Computed values

| Formula | Symmetry | Functional | Volume [Å³/atom] | experiment |
|---|---|---|---|---|
| K$_2$NiCl$_4$ | I4/mmm | r²SCAN+U+rVV10 | 25.0 | - |
| SrCa$_2$Pd | Pnma | r2SCAN | 33.8 | - |
| BaSiS$_3$ | C2/c | r²SCAN+rVV10 | 29.2 | - |
| C$_{15}$H$_{16}$Cl$_2$N$_2$Pd | P-1 | r²SCAN+rVV10 | 10.3 | - |
| Hf4FeGa3 | Pmm2 | r2SCAN | 18.1 | - |
| Y$_2$Zn$_2$Ga | C2/m | r2SCAN | 21.3 | - |
| Ca2BiTaO6 | P21/m | r2SCAN | 13.6 | - |
| Hf2In5 | P4/mbm | r2SCAN | 23.2 | - |
| Li2UGeSe4 | P2/m | r2SCAN | 22.9 | - |
| RbCe2S6 | Immm | r²SCAN+rVV10 | 25.9 | - |
| La$_2$SbSe | P4/mmm | r²SCAN+rVV10 | 31.6 | - |
| Ra2CeNbO6 | C2/m | r²SCAN+U | 16.5 | - |
| MgIn$_{15}$Sn$_4$ | P4/mmm | r2SCAN | 26.2 | - |
| VMoCr2 | F-43m | r2SCAN | 13.6 | - |
| Ca4LaTe5 | I4/mmm | r²SCAN+rVV10 | 32.4 | - |
| La$_2$IrInC | P4/mmm | r2SCAN | 23.5 | - |
| LaPd$_2$Ag$_3$ | P6/mmm | r2SCAN | 19.9 | - |
| AgPdO$_2$ | C2/m | r2SCAN | 13.6 | - |
| CsSrTaSe4 | P21/m | r²SCAN+rVV10 | 34.0 | - |
| Ba$_2$Bi$_2$CuZnF$_{14}$ | C2/c | r²SCAN+U | 15.2 | - |
| CaIrAuGa2 | P4/nmm | r2SCAN | 19.3 | - |
| Na2Cu2(P2O7)F2 | C2/c | r²SCAN+U | 11.6 | volume 11.61 Å³/atom (120 K, diffraction) |
| ScTi$_2$InC | P4/mmm | r2SCAN | 16.3 | - |
| TiPtAu | P4/nmm | r2SCAN | 16.2 | - |